Computed values

| Compound | Space group | Case | measured | Functional | Remark | Result |
|---|---|---|---|---|---|---|
| MgCd<sub>4</sub>O<sub>5</sub> | Cm, no. 8 | - | - | GGA-PBEsol | - | crystallographic density D<sub>x</sub> 6.070 g/cm^3; mean NN distance 2.100 Å; unit-cell edge length a 11.62 Å; unit-cell parameter b 3.480 Å; c lattice constant 8.601 Å; interaxial angle β in the conventional cell 119.3 deg |
| rocksalt ScSb(001) slab | Fm-3m, no. 225 | film thickness 8.8 Å | - | PW91 | - | DOS within ~0.2 eV of E<sub>F</sub> 0.185 states/eV per atom |
| CuGaBr<sub>4</sub> | P2/m, no. 10 | two-dimensional structure, 1-layer slab | - | PBEsol+D3(BJ) | - | electron affinity χ 4.49 eV |
| MnP-type IrSi | Pnma | (100) surface, 8.3 Å film | IrSi (Pnma): work function 5.08 eV (photoemission in UHV) | rev-vdW-DF2 | - | work function 5.25 eV |
| YInSc<sub>5</sub>N<sub>7</sub> | Cm, no. 8 | - | - | PET-MAD-S 1.6+D3(BJ) (machine-learned potential) | - | compression modulus 186 GPa |
| In2AlGaZn2O8 | R3m | - | - | MACE-MPA-0+D3(BJ) (machine-learned potential) | - | E<sub>form</sub> -2.04 eV per atom |
| Si-II(110) slab | - | film thickness 16.9 Å | Si (Fd-3m): surface energy 1.81 J/m² (single crystal, (110) face, double cantilever beam) | PET-OMat-S (machine-learned potential) | - | surface energy γ 1.08 J m-2 |
| CdHgZn<sub>2</sub>S<sub>4</sub> | Pm, no. 6 | - | - | GGA-PBEsol | - | average distance between S and its 4 nearest neighbours 2.430 Å |
| MnRuP<sub>2</sub> | P2<sub>1</sub>/m, no. 11 | - | - | PET-OMat-S (machine-learned potential) | - | lowest optical-branch frequency at the BZ center (negative for an imaginary mode) 119.7 cm^-1 |
| CdHgTe<sub>2</sub>(11-20) slab | R3m, no. 160 | film thickness 4.6 Å | - | PBE+D3(BJ) | - | electron affinity χ 3.24 eV |
| InBr | Cmcm | sheet, 2 layers | - | rev-vdW-DF2 | - | ionization energy 4.64 eV |
| LiNiSSe | P3m1 | (11-20) surface, 6.9 Å film | - | PET-OMat-S (machine-learned potential) | - | surface energy γ 0.56 J m-2 |
| Si<sub>3</sub>H | P-3m1, no. 164 | - | - | rev-vdW-DF2 | - | calculated band-gap energy 0.87 eV |
| Ca<sub>2</sub>CuO<sub>3</sub> | - | slab model of the (001) surface, around 12 Å in thickness | - | GGA-PBE | - | work function 2.67 eV |
| Al₄TeSeS₂ | P3m1 | neutral V_Al center (site 2 of 4), pure-element reservoirs, 32-atom supercell | - | SevenNet-l3i5+D3(BJ) (machine-learned potential) | - | energy of formation 3.49 eV |
| BaSrZrSnO6 | I-4 | - | - | MACE-MPA-0 (machine-learned potential) | - | mean atomic volume 14.5 Å³/atom |
| theta-Al<sub>2</sub>O<sub>3</sub> | - | - | Al2O3 (α (sapphire), R-3c): band gap 8.8 eV | HSE06@PBE | - | calculated minimum direct band gap 7.025 eV |
| SiC | P3m1 | B substituting for C (site 5 of 5), 1 in 20 | - | GGA-PBE | - | ΔE<sub>sub</sub> 2.03 eV |
| Pt2GeSi | Pmn21 | (100) surface, 5.4 Å film | - | WC | - | DOS within ~0.2 eV of E<sub>F</sub> 0.423 states/eV per atom |
| PtTe | R-3m, no. 166 | Ga<sub>Pt</sub>, 1 out of 14 | - | GGA-PBEsol | doubtful | ΔE<sub>sub</sub> 0.64 eV |
| TaWS4 | P-6m2 | As substituting for S (next to 3 Ta), 1 in 16 | - | PET-OMat-S (machine-learned potential) | doubtful: it includes the strain energy of another functional's geometry | ΔE<sub>sub</sub> 2.19 eV |
| ScTaO4 | P21 | - | - | HSE | - | calculated band-gap energy 4.64 eV |
| beta-Ga<sub>2</sub>O<sub>3</sub>(100) slab | - | film thickness 17.9 Å | bulk Ga2O3 (β, C2/m): smallest direct gap 4.9 eV (ARPES) | DFT-LDA | - | calculated minimum direct band gap 2.296 eV |
| hexagonal InGaO3 | P63/mmc | (10-10) surface, 5.8 Å film | - | GGA-PBEsol | - | ionization energy 6.38 eV |